Calculations on Ca1 O6 Sb1 Ta1 (#163) (600 K) with r2SCAN yield a κ_lat (a axis) of 3.9 W/(m K), a lattice thermal conductivity κl in the b direction of 3.9 W/(m K) and a lattice thermal conductivity along the c axis of 1.7 W/(m K). With r2SCAN+U, we obtain for Ba2CrWO6 (I4/mmm) (at 600 K) a κ_lat (a axis) of 2.8 W/(m K), a lattice thermal conductivity κl in the b direction of 2.8 W/(m K) and a lattice thermal conductivity along the c axis of 1.6 W/(m K). With r2SCAN, we obtain for Y5Ru2O12 (C2/m) (at 300 K) a κL of 11 W/(m K), a kL (no isotope scattering) of 11 W/(m K), a lattice thermal conductivity at a crystallite size of 100 nm of 6.0 W/(m K), a phonon thermal diffusivity of 4.3 mm²/s, a heat capacity at constant volume (Cv) of 2.47 MJ/(m³ K) and an anharmonic linewidth/frequency (heat-capacity-weighted, %) of 1.4. Calculations on CuSeO4·H2O (#2) (300 K) with r2SCAN yield a κ_lat (a axis) of 3.4 W/(m K), a lattice thermal conductivity κl in the b direction of 3.0 W/(m K) and a lattice thermal conductivity along the c axis of 3.2 W/(m K). With r2SCAN, we obtain for As1 Bi1 O5 Sr1 (#2) (300 K) a κL of 2.9 W/(m K), a kL (no isotope scattering) of 2.9 W/(m K), a lattice thermal conductivity at a crystallite size of 100 nm of 2.2 W/(m K), a phonon thermal diffusivity of 1.4 mm²/s, a heat capacity at constant volume (Cv) of 2.05 MJ/(m³ K) and an anharmonic linewidth/frequency (heat-capacity-weighted, %) of 2.9. Calculations on tellurium (Te) (#148) (300 K) with r2SCAN+rVV10 yield a κL of 1.2 W/(m K), a kL (no isotope scattering) of 1.2 W/(m K), a lattice thermal conductivity at a crystallite size of 100 nm of 1.0 W/(m K), a phonon thermal diffusivity of 1.0 mm²/s, a heat capacity at constant volume (Cv) of 1.18 MJ/(m³ K) and an anharmonic linewidth/frequency (heat-capacity-weighted, %) of 2.4. In experiments on Te (hexagonal, P3121), the thermal conductivity is 0.03 W/(cm K) (300 K). Calculations on InGeSe (R-3m) (at 600 K) with r2SCAN+rVV10 yield a κL of 5.0 W/(m K), a kL (no isotope scattering) of 5.1 W/(m K), a lattice thermal conductivity at a crystallite size of 100 nm of 3.3 W/(m K), a phonon thermal diffusivity of 3.4 mm²/s, a heat capacity at constant volume (Cv) of 1.50 MJ/(m³ K) and an anharmonic linewidth/frequency (heat-capacity-weighted, %) of 1.5. Calculations on Be1 Cd1 S2 (#122) (600 K) with r2SCAN yield a κ_lat (a axis) of 4.3 W/(m K), a lattice thermal conductivity κl in the b direction of 4.3 W/(m K) and a lattice thermal conductivity along the c axis of 3.2 W/(m K). Calculations on Ca3Zn2P4 (C2/m) (at 300 K) with r2SCAN yield a κL of 3.9 W/(m K), a kL (no isotope scattering) of 3.9 W/(m K), a lattice thermal conductivity at a crystallite size of 100 nm of 2.8 W/(m K), a phonon thermal diffusivity of 2.0 mm²/s, a heat capacity at constant volume (Cv) of 1.88 MJ/(m³ K) and an anharmonic linewidth/frequency (heat-capacity-weighted, %) of 1.9. Calculations on C2 Cs2 Pt1 (#164) (600 K) with r2SCAN yield a κ_lat (a axis) of 0.54 W/(m K), a lattice thermal conductivity κl in the b direction of 0.54 W/(m K) and a lattice thermal conductivity along the c axis of 6.8 W/(m K). With r2SCAN, we obtain for Li4SrN2 (I41/amd) (at 300 K) a κL of 7.9 W/(m K), a kL (no isotope scattering) of 8.1 W/(m K), a lattice thermal conductivity at a crystallite size of 100 nm of 6.3 W/(m K), a phonon thermal diffusivity of 3.5 mm²/s, a heat capacity at constant volume (Cv) of 2.29 MJ/(m³ K) and an anharmonic linewidth/frequency (heat-capacity-weighted, %) of 2.3. With r2SCAN+rVV10, we obtain for tetragonal TlInTe2 (I4/mcm) (at 300 K) a κL of 0.53 W/(m K), a kL (no isotope scattering) of 0.54 W/(m K), a lattice thermal conductivity at a crystallite size of 100 nm of 0.47 W/(m K), a phonon thermal diffusivity of 0.43 mm²/s, a heat capacity at constant volume (Cv) of 1.24 MJ/(m³ K) and an anharmonic linewidth/frequency (heat-capacity-weighted, %) of 6.1. When it is measured, the thermal conductivity is 0.5 W/(m K) (295 K). Calculations on Al1 Ba2 Nd1 O5 (#4) (300 K) with r2SCAN yield a κL of 0.97 W/(m K), a kL (no isotope scattering) of 0.97 W/(m K), a lattice thermal conductivity at a crystallite size of 100 nm of 0.93 W/(m K), a phonon thermal diffusivity of 0.48 mm²/s, a heat capacity at constant volume (Cv) of 2.02 MJ/(m³ K) and an anharmonic linewidth/frequency (heat-capacity-weighted, %) of 6.7. With r2SCAN, we obtain for Bi1 Br1 Mn1 S2 (#12) (300 K) a κ_lat (a axis) of 0.88 W/(m K), a lattice thermal conductivity κl in the b direction of 1.8 W/(m K) and a lattice thermal conductivity along the c axis of 0.90 W/(m K). Calculations on Ba1 Gd2 O5 Zn1 (#62) (300 K) with r2SCAN yield a κL of 2.9 W/(m K), a kL (no isotope scattering) of 2.9 W/(m K), a lattice thermal conductivity at a crystallite size of 100 nm of 2.2 W/(m K), a phonon thermal diffusivity of 1.2 mm²/s, a heat capacity at constant volume (Cv) of 2.48 MJ/(m³ K) and an anharmonic linewidth/frequency (heat-capacity-weighted, %) of 3.4. With r2SCAN, we obtain for double perovskite tricalcium tellurate (600 K) a κ_lat (a axis) of 1.8 W/(m K), a lattice thermal conductivity κl in the b direction of 2.0 W/(m K) and a lattice thermal conductivity along the c axis of 1.9 W/(m K).